Crystal, Symmetry, Case, Functional, Result, measured
Ru5Pt, "Pmmn, No. 59", "+1.5% biaxial strain in (001), no Poisson relaxation", SCAN, calculated VBM–CBM gap 0.0 eV, -
MgSnN2, P3m1, -, r2SCAN, calculated VBM–CBM gap 0.0 eV, "MgSnN2 (alloy, Fm-3m): band gap = 2.3 eV"
ordered Ge1.5Si1.5N4, "Pm, No. 6", -, PBEsol, volume per atom 11 Å³/atom, -
shandite-type Ni3Sn2S2, R-3m, -, LDA, formation energy from the elements -0.5 eV/atom, -